We ran GGA-PBEsol on tetragonal Ga₃InP₄ [P4̄m2] and found that its harmonic average of the effective mass of holes over crystal directions is 0.195 mₑ, its G_VRH is 46.18 GPa, its VRH-averaged elastic modulus E is 116.0 GPa, its C11 is 149.2 GPa and its C12 is 29.74 GPa.
We ran GLLB-SC on cubic TeZn [F4̄3m] and found that its computed E_gap is 2.11 eV. Experiment gives it a band gap of 2.3 eV (300 K).
We ran GGA-PBEsol on O3-NaO₂Sc (+1% biaxial strain in the (0001) plane) and found that its harmonic average of the effective mass of holes over crystal directions is 0.969 mₑ, its strain-induced change in total energy is 2.165 meV atom⁻¹ and its average in-plane stress (tensile positive) is 3.181 GPa.
When monoclinic LiNa₂S₆Y₃ [C2/m] is calculated with GGA-PBEsol, the volume is 21.3 Å³/atom.
We ran rev-vdW-DF2 on B2 AuZn [Pm-3m] (remark: without LO-TO splitting) and found that its maximum zone-center phonon frequency (no LO-TO splitting) is 135 cm-1.
When cubic AlCu₂Ru [F4̄3m] is calculated with GGA-PBEsol, the bulk resistivity at room temperature is 8.6 uOhm cm.
When cubic MoW₃ [Fm3̄m] is calculated with PET-OMAD-S (machine-learned potential), the volume is 15.6 Å³/atom.
When matlockite-type BaFI [P4/nmm] is calculated with PET-OMAD-S (machine-learned potential), the incompressibility is 29 GPa. As measured, BaFI (P4/nmm) has a bulk modulus of 36 GPa (powder, high-pressure X-ray diffraction).